crystal  space group  case  functional  remark  volume [Å³/atom]  expt.
LiGaS2  I-42d  -  HSE06  -  20.0  LiGaS2 (Pna21): volume = 19.90 Å³/atom (diffraction)
AuBiTe  C2/c  -  PBEsol  doubtful: it relaxed to a cell whose proportions differ from the given one's by over 8%  27.2  -
Co2MgSi  Fm-3m  -  HSE06  -  11.1  -
Ta3MoSe8  Imm2  -1% uniaxial strain along [100]  r²SCAN+D3(BJ)  -  21.7  -